Calculated properties

rutile GeO$_{2}$ (P4$_{2}$/mnm), +1.5% (001) biaxial strain; rigid-ion Morse (force field); elastic strain energy 6.210 meV/atom; ⟨σ$_{∥}$⟩ (tension positive) 6.803 GPa
Ge$_{3}$W$_{5}$ (P6$_{3}$/mcm), +1% (10$\bar{1}$0) biaxial strain; r2SCAN meta-GGA; calculated electronic band gap 0.00 eV
CdTeMoO6, isolated sheet, in-plane uniaxial ε = -3%, ⊥ shortest lattice translation; DFT (PBEsol); electron affinity 4.88 eV
Na2TaNbO6 (R3); revPBE (remark: doubtful: it includes the strain energy of another functional's geometry); formation energy per atom -2.57 eV per atom
MgO$_{6}$Sn$_{3}$Zn$_{2}$ (P3m1); DFT (PBE); m$_{h}$* (harmonic average over directions) 1.419 m0
BaFeO$_{3}$ (Pm$\bar{3}$m), spin-polarized, FM; DFT (PBEsol); formation energy per atom -2.03 eV per atom
MgO$_{2}$Zn (R$\bar{3}$m); DFT (PBEsol); polycrystalline shear modulus in the Voigt-Reuss-Hill approximation 85.97 GPa; E$_{VRH}$ 221.3 GPa; energy per atom referenced to the Pmn21 structure -2.07 meV/atom
BaLu$_{2}$Ti (P$\bar{6}$m2); DFT (PBEsol); crystallographic density D$_{x}$ 7.838 g/cm3; mean nearest-neighbour (NN) spacing 3.138 Å; lattice parameter a 3.394 Å; unit-cell parameter c 11.37 Å; mean distance d$_{avg}$ of the 12 nearest atoms from the Ti site 3.223 Å
Fe$_{4}$SnW$_{2}$Zn (R$\bar{3}$m), spin-polarized, FM; PW91; electronic density of states near the Fermi level (within about 0.4 eV) 0.704 states/eV per atom; spin polarization near E$_{F}$ 32.40 %; largest local magnetic moment (spin contribution) 1.213 Bohr magnetons
Pb3Zr2O7 (I4/mmm); DFT (PBE); electron effective mass m* 0.42 m0
MoO$_{9}$W$_{2}$ (Cmmm), -2.25% (001) biaxial strain; DFT (PBEsol) (remark: doubtful: the gap is so narrow that the bands may be inverted); electron effective mass m* 0.22 m0
ThAl2 (P6/mmm), +1.2% uniaxial strain along [0001]; r2SCAN meta-GGA; lowest Γ-point phonon frequency excluding acoustic modes (imaginary reported as negative) 140.6 cm⁻¹
β′-AgZn (Pm$\bar{3}$m); PET-OMat-S (machine-learned potential); bulk modulus 86 GPa
AgHgIn$_{6}$ (P$\bar{6}$m2), -0.5% (0001) biaxial strain; PET-MAD-S 1.6 (machine-learned potential) (remark: doubtful: it relaxed to a cell whose proportions differ from the given one's by over 8%); elastic strain energy 0.138 meV/atom; ⟨σ$_{∥}$⟩ (tension positive) -0.207 GPa
GaN, in the unit cell of AlN; PET-OMat-S (machine-learned potential); single-crystal elastic constant C44 96.29 GPa; Poisson's ratio ν$_{H}$ in the Hill approximation 0.313; polycrystalline longitudinal sound velocity 7.897 km s⁻¹; transverse acoustic velocity v$_{T}$ in polycrystalline form 4.120 km s⁻¹; Debye temperature (elastic) 624.1 K; vs observed: GaN (P63mc): Poisson's ratio 0.23 (biaxial strain, survey of literature data, x-ray lattice strain); unstrained GaN (P63mc): longitudinal speed of sound 7.799 km/s (single crystal, average of measured single-crystal elastic constants), transverse speed of sound 4.444 km/s (single crystal, average of measured single-crystal elastic constants); unstrained GaN (wurtzite, P63mc): C44 101 GPa, Debye temperature 600 K
O$_{7}$Si$_{2}$Y$_{2}$ (P2$_{1}$/m), +2% strain applied along the [100] axis; HSE06@PBE; calculated minimum direct band gap 7.131 eV